We ran DFT (r2SCAN) on wurtzite aluminum nitride (space group P6₃mc) and found that its V/N is 10 Å^3/atom. When it is measured, the volume is 10.43 Å³/atom (diffraction).

When BiCdSe (space group R3̄m) is calculated with HSE06 with spin-orbit coupling, the E_g (HSE06+SOC) is 0.28 eV and the HSE06 topological band gap is 0.00 eV.

When KNa2CuO2 (space group I4mm) is calculated with DFT (r2SCAN), the ε(0) is 8.

We ran r2SCAN, of the electrons alone on BaBr₂Cl₄ (space group C2/m) and found that its index of refraction is 1.903.

We ran r2SCAN+rVV10 on In₅Se₅Br₃ (space group P3m1) and found that its conduction-band density of states effective mass is 0.21 mₑ, its electron effective mass in the lightest direction is 0.17 mₑ, its maximum directional electron effective mass is 0.40 mₑ, its energy of the next band above the CBM at the same k-point, relative to the CBM is 0.65 eV, its hole DOS mass is 4.91 mₑ and its hole effective mass in the lightest direction is 2.99 mₑ.

We ran DFT (r2SCAN) on hafnium diphosphide (HfP₂) (space group Pnma) and found that its mass density is 8.11 g/cm^3, its decomposition energy (negative if stable) is 6 meV atom⁻¹, its E_coh per atom is 5.39 eV atom⁻¹ and its DOS at E_F is 0.11 per eV per atom. In the lab, HfP2 (Pnma) shows a density of 8.165 g/cm³ (X-ray).

We ran rev-vdW-DF2 on oxygen difluoride (OF₂) (space group Pnma) and found that its heat of formation is 0.0 eV atom⁻¹.

When wurtzite-stannite Cu₂MgSiS₄ is calculated with DFT (r2SCAN), the net magnetic moment μ is 0.0 Bohr magnetons per atom.